Simulation summary

In2GaAl2Sb5 [R3m], +1% uniaxial strain along [1-100], other dimensions held
functional: r2SCAN+rVV10
remark: doubtful: so small a gap may close between the k-points
computed band gap Eg: 0.0 eV

tetragonal Sr₂HfSnO₆ [#123]
functional: B3LYP
computed band gap Eg: 5.7 eV

orthorhombic RbNbS₃ [#38]
functional: revPBE
remark: doubtful: so small a gap may close between the k-points
computed band gap Eg: 0.1 eV

NaLaZr2O6 [Fm-3m]
functional: WC
computed band gap Eg: 2.7 eV

SnMoS4 [P-6m2], +1% biaxial strain in the (0001) plane
functional: GW (G₀W₀@PBE)
computed band gap Eg: 0.4 eV

orthorhombic Mg₂SnO₃ [#71], in the unit cell of Mg₂ZnO₃
functional: GGA-PBE
computed band gap Eg: 0.0 eV

tetragonal SnGeO₂ [#99]
functional: rVV10
computed band gap Eg: 0.9 eV

ZrSSe [P3m1]
functional: GW (G₀W₀@PBE)
computed band gap Eg: 1.2 eV
experiment: ZrSSe (alloy, P-3m1): band gap 1.32 eV (optical absorption)

trigonal Sn₃SiSe₈ [#164], under biaxial strain of -1.5% in the (0001) plane
functional: HSE06@PBE
remark: doubtful: the step to a band edge, which was taken from another method's bands, may not hold here
computed band gap Eg: 0.8 eV

W2SeTe3 [P3m1], at 2 GPa
functional: PBE0
computed band gap Eg: 1.5 eV

Bi2Al4O9 [Pbam]
functional: GGA-PBEsol
computed band gap Eg: 2.7 eV

wurtzite ZnO [P63mc]
functional: HSEsol
computed band gap Eg: 2.4 eV
experiment: band gap 3.37 eV (wurtzite, bulk)

orthorhombic Mg₄S₂SeTe [#65]
functional: LAK
computed band gap Eg: 1.6 eV

Ti3SnSe8, sheet, +2% biaxial strain in its plane
functional: GGA-PBE
computed band gap Eg: 0.0 eV

SnCdSSe [R3m]
functional: GGA-PBE
computed band gap Eg: 0.6 eV

InGaAl2N4 [I-4], at 5 GPa
functional: HSE06@PBE
computed band gap Eg: 3.5 eV